First-principles data

LaYInCd (F-43m) / MACE-MPA-0 (machine-learned potential) / atomic volume: 28.6 Å³/atom
CdHg2In3Sb3Te3 (Cm) / r2SCAN+rVV10 / atomic volume: 34.7 Å³/atom
Cs2NiF5 (P4/mmm), uniaxial strain ∥ [001]: -3.6% / DFT (r2SCAN) / atomic volume: 20.7 Å³/atom
SrPd3PtAg (R3m) / PET-OMAD-S (machine-learned potential) / atomic volume: 17.9 Å³/atom
TiPtGe (P63mc) / PET-OMAD-S (machine-learned potential) / atomic volume: 15.9 Å³/atom
Sb2N4SeS3 (Cm) / HSE06+D3(BJ) / atomic volume: 22.8 Å³/atom
platinum monoboride (PtB) (Cmcm) / PET-OMat-S (machine-learned potential) / atomic volume: 11.0 Å³/atom; vs lab value: PtB (P63/mmc): volume = 9.91 Å³/atom (diffraction)
Ta2AlC (Cm) / DFT (r2SCAN) / atomic volume: 14.3 Å³/atom
Al6P2AsSb3 (P3m1) / AM05 / atomic volume: 25.2 Å³/atom
W2Cr3Si (Amm2) / hybrid DFT (HSE06) / atomic volume: 12.9 Å³/atom
KH2PO3S (Cm) / MACE-MPA-0 (machine-learned potential) / atomic volume: 15.2 Å³/atom; vs lab value: volume = 14.40 Å³/atom (293 K, diffraction)
MoIr4Al5 (P4/mmm) / DFT (PBEsol) / atomic volume: 13.6 Å³/atom